Crystal & Symmetry & Case & Functional & Remark & Result & measured \\
\hline
Cu2HfP2 & P-3m1 & (10-11) surface, 8.6 Å film & PBEsol & - & mean nearest-neighbor separation 2.325 angstrom; separation of the film's two opposite outermost atomic planes 8.481 angstrom; shortest interatomic distance 2.232 angstrom & - \\
W$_{2}$NbTaSe$_{8}$ & Pmm2 & - & GFN1-xTB (tight binding) & - & density of states N(E) averaged over approximately E$_{F}$ ± 0.4 eV 0.470 states/eV per atom & - \\
SnO & - & 2D sheet & LDA & - & E$_{vac}$ − E$_{CBM}$ 2.5 eV & - \\
BaLa2ZrO6 & P21/c & (001) surface, 9.0 Å film & PBEsol & - & calculated E$_{g}$^dir 2.621 eV & - \\
SnV$_{2}$NbO$_{8}$ & Immm & - & r2SCAN+rVV10 & - & net magnetization 0.2 μ_B/atom & - \\
LaLi$_{3}$CSe & P3m1 & - & SevenNet-0 (machine-learned potential) & - & lowest q = 0 optical phonon frequency ν$_{opt}$ (minus sign if imaginary) 88.21 cm-1 & - \\
MoTiN$_{2}$ & P$\bar{3}$m1 & (10$\bar{1}$0) face, 7.4 Å film & PET-OMAD-S (machine-learned potential) & - & γ$_{surf}$ 2.0 J/m² & - \\
GaInB$_{2}$N$_{4}$ & Pm & - & r2SCAN & doubtful: it includes the strain energy of another functional's geometry & heat of formation -0.3 eV/atom & - \\
Cu2SnS3 & Cc & (010) surface, 11.4 Å film & PBE+D3 & - & VBM depth below vacuum 4.9 eV & Cu2SnS3 (Cc): ionisation energy 5.18 eV (powder, photoemission yield spectroscopy) \\
In$_{2}$S$_{3}$ & R$\bar{3}$ & (11$\bar{2}$0) face, 6.5 Å film & LDA & - & γ$_{surf}$ 0.4 J/m² & - \\
CdZn$_{3}$Cl$_{8}$ & R$\bar{3}$m & - & r2SCAN+D3(BJ) & doubtful & direction-averaged hole mass m$_{h}$ (harmonic mean) 1.438 m_e & - \\
ScB$_{2}$N$_{3}$ & C2/m & (100) face, 10.6 Å film & LDA & - & E$_{vac}$ − E$_{CBM}$ 4.7 eV & - \\
ZnCdTe$_{2}$ & P3m1 & (11$\bar{2}$0) face, 8.8 Å film & PBE & doubtful: it includes the strain energy of another functional's geometry & γ$_{surf}$ 0.2 J/m² & - \\
Sn$_{6}$CuAg$_{5}$ & R$\bar{3}$ & - & optB88-vdW & doubtful: it includes the strain energy of another functional's geometry & heat of formation 0.0 eV/atom & - \\
Si3C & R3m & B substituting for C, 11.1% B & r2SCAN & - & density of states N(E) averaged over approximately E$_{F}$ ± 0.4 eV 0.130 states/eV per atom & - \\
ZnMgO$_{2}$ & - & (110)-oriented film, about 8 Å thick ({100} on the underlying cubic axes), with Hg for the outermost Zn & PBE & - & E$_{vac}$ − E$_{F}$ 3.4 eV & - \\
InAl$_{2}$As$_{3}$ & Cmc2$_{1}$ & - & PET-OMat-S (machine-learned potential) & - & volume 25 Å³ per atom & - \\
fluorite-type CoSi$_{2}$ & - & Ni substitutional on Co, 1 in 8 & PBEsol & - & lattice constant a 5.317 angstrom; average distance from the dopant site to its 8 nearest neighbors 2.328 angstrom; relative change in mean atomic volume 0.249 % & - \\
B27 TiSi & - & (010) face, 5.4 Å film & LDA & - & E$_{vac}$ − E$_{F}$ 4.3 eV & - \\
GaAl$_{4}$InAs$_{6}$ & P3m1 & - & HSE06 & - & calculated E$_{g}$ 1.4 eV & - \\
A15 AuZr$_{3}$ & Pm$\bar{3}$n & Ag substitutional on Au, 1 in 8 & PBEsol & - & lattice constant a 5.453 angstrom; average distance from the dopant site to its 12 nearest neighbors 3.063 angstrom; relative change in mean atomic volume 0.229 % & - \\
HfNbO4 & P4/mmm & (101) surface, 5.8 Å film & PBE & - & mean nearest-neighbor separation 2.111 angstrom; separation of the film's two opposite outermost atomic planes 4.405 angstrom; shortest interatomic distance 2.047 angstrom & - \\
Ti$_{2}$Hf$_{2}$CN$_{3}$ & Pmm2 & neutral Hf vacancy (site 1 of 2), 32-atom cell, from the pure elements & MACE-MPA-0 (machine-learned potential) & - & energy of formation 4.5 eV & - \\
PtSnSSe$_{3}$ & P3m1 & - & r2SCAN+D3(BJ) & - & lattice constant a 3.729 angstrom; c 11.50 angstrom & - \\